{"formula": "tetragonal Mg-Zr-Ga compound MgZr2Ga", "sg": "P4/mmm", "xc": "r²SCAN", "N(E) within ~0.2 eV of EF [states/eV per atom]": 0.770, "Drude plasma energy ħω_p averaged over directions [eV]": 4.219, "free-carrier plasma energy in the ab plane [eV]": 4.732, "product of resistivity and electron mean free path, averaged over directions [10⁻¹⁶ Ω m²]": 12.09, "basal-plane resistivity scaling figure of merit (ρ0λ) [10⁻¹⁶ Ω m²]": 9.701, "ρλ along the c-axis [10⁻¹⁶ Ω m²]": 23.88}
{"formula": "orthorhombic ordered Zr0.5Ti0.5Si", "sg": "Pmc21", "xc": "TM", "calculated band gap [eV]": 0.00}
{"formula": "cubic Ta-Mn-Os compound TaMn4Os", "sg": "F-43m", "xc": "PET-OMat-S (machine-learned potential)", "min. optical phonon freq. at Γ (imag. as negative) [cm^-1]": 96.14}
{"formula": "LuIn6GaN8", "sg": "P3m1", "xc": "PET-OMAD-S (machine-learned potential)", "volume per atom [Å^3/atom]": 15.1}
{"formula": "monoclinic Ba2GeTe4", "sg": "P21/m", "xc": "rSCAN", "remark": "doubtful: it includes the strain energy of another functional's geometry", "heat of formation [eV per atom]": -1.22}
{"formula": "anti-CdI2-type Ti2O", "sg": "P-3m1", "case": "[11-20], [1-100] shear strain component = +3%", "xc": "GFN1-xTB (tight binding)", "min. optical phonon freq. at Γ (imag. as negative) [cm^-1]": 155.2}
{"formula": "tetragonal Ca-Hf-Ti-Pt compound CaHfTiPt2", "sg": "I-4m2", "xc": "PBEsol", "N(E) within ~0.2 eV of EF [states/eV per atom]": 0.591, "GH [GPa]": 39.37, "E_Hill [GPa]": 106.6, "second-order elastic constant C11 [GPa]": 181.8, "second-order elastic constant C12 [GPa]": 86.15, "second-order elastic constant C13 [GPa]": 98.14}
{"formula": "orthorhombic Ta-V-W compound TaVW2", "sg": "Imm2", "case": "fixed TaNbW2 cell", "xc": "PBEsol", "dimensionless electron–phonon coupling λel-ph": 0.402, "electronic mean free path ℓ at 300 K [nm]": 7.831}
{"formula": "orthorhombic Mo-Ni compound MoNi2", "sg": "Cmcm", "case": "fixed MoRh2 cell", "xc": "PBEsol", "calculated band gap [eV]": 0.00}
{"formula": "tetragonal CuPS3", "sg": "P42/mnm", "case": "pressure: 8 GPa", "xc": "SCAN+rVV10", "volume per atom [Å^3/atom]": 17.1}
{"formula": "In3N2", "sg": "C2/m", "xc": "rVV10", "volume per atom [Å^3/atom]": 16.3}
{"formula": "monoclinic K2C4N4IBr", "sg": "C2/m", "xc": "SCAN+rVV10", "heat of formation [eV per atom]": -0.03}
{"formula": "cubic strontium bismuth bromide Sr3BiBr3", "sg": "Pm-3m", "xc": "PBEsol", "harmonic average of the effective mass of holes over crystal directions [m0]": 0.267, "GH [GPa]": 16.72, "E_Hill [GPa]": 41.67, "second-order elastic constant C11 [GPa]": 68.51, "second-order elastic constant C12 [GPa]": 6.74}
{"formula": "PdCoO2 delafossite", "case": "(0001) in-plane biaxial strain of +2.4%", "xc": "r²SCAN", "remark": "without LO-TO splitting", "highest optical phonon frequency at Γ [cm^-1]": 701, "observed": "unstrained PdCoO2 (delafossite, R-3m): highest zone-centre phonon = 730 cm⁻¹ (single crystal)"}
{"formula": "tetragonal InAlAsSb", "sg": "P-4m2", "xc": "M08-HX", "calculated direct band gap [eV]": 2.925}
{"formula": "orthorhombic Pt-Au-Zn compound Pt2AuZn", "sg": "Pmm2", "xc": "PBEsol", "N(E) within ~0.2 eV of EF [states/eV per atom]": 0.439, "mean magnitude of the group velocity on the Fermi surface [10⁵ m/s]": 5.956, "GH [GPa]": 45.12, "E_Hill [GPa]": 126.2, "Drude plasma energy ħω_p averaged over directions [eV]": 5.778, "product of resistivity and electron mean free path, averaged over directions [10⁻¹⁶ Ω m²]": 10.87}